cubic Ta-Ru-Co-Zn compound TaRuCoZn in F-43m / PBEsol (remark: without LO-TO splitting) / highest phonon wavenumber at q = 0 (without LO–TO splitting) 237 1/cm
AlHf2C MAX phase / PET-MAD-S 1.6 (machine-learned potential) (remark: without LO-TO splitting) / highest phonon wavenumber at q = 0 (without LO–TO splitting) 603 1/cm
monoclinic ordered W0.5Mo0.5SSe in P2/m / rVV10 (remark: without LO-TO splitting) / highest phonon wavenumber at q = 0 (without LO–TO splitting) 410 1/cm
tetragonal V-Rh-Ga compound VRh3Ga2 in P4/mmm / PBEsol (remark: without LO-TO splitting) / highest phonon wavenumber at q = 0 (without LO–TO splitting) 298 1/cm
monoclinic Ba3Au2Ge4 (barium gold germanide) in C2/m / PBEsol (remark: without LO-TO splitting) / highest phonon wavenumber at q = 0 (without LO–TO splitting) 216 1/cm
trigonal Zn-Al compound Zn2Al3 in P-3m1 / PET-OMAD-S (machine-learned potential) (remark: without LO-TO splitting) / highest phonon wavenumber at q = 0 (without LO–TO splitting) 269 1/cm
rhombohedral Ta-Nb-Co compound Ta2NbCo9 in R-3m / PBEsol (remark: without LO-TO splitting) / highest phonon wavenumber at q = 0 (without LO–TO splitting) 297 1/cm
trigonal Mg-Sc-Pd compound Mg2Sc3Pd4 in P-3m1 / PBEsol (remark: without LO-TO splitting) / highest phonon wavenumber at q = 0 (without LO–TO splitting) 270 1/cm
tetragonal RuRb2Cl5Br in I4mm / SevenNet-0 (machine-learned potential) (remark: without LO-TO splitting) / highest phonon wavenumber at q = 0 (without LO–TO splitting) 296 1/cm
tetragonal Ca2Pt2Pd2P3 (calcium platinum palladium phosphide) in I-4m2 / PET-MAD-S 1.6 (machine-learned potential) (remark: without LO-TO splitting) / highest phonon wavenumber at q = 0 (without LO–TO splitting) 387 1/cm
Ga4Se3S in C2/m / rVV10 (remark: without LO-TO splitting) / highest phonon wavenumber at q = 0 (without LO–TO splitting) 304 1/cm [measured: Ga4Se3S (alloy, P-6m2): highest zone-centre phonon 324.9 cm⁻¹ (300 K, Raman scattering)]
tetragonal Sc-Co-Ag compound Sc5CoAg4 in P4/mmm / PBEsol (remark: without LO-TO splitting) / highest phonon wavenumber at q = 0 (without LO–TO splitting) 267 1/cm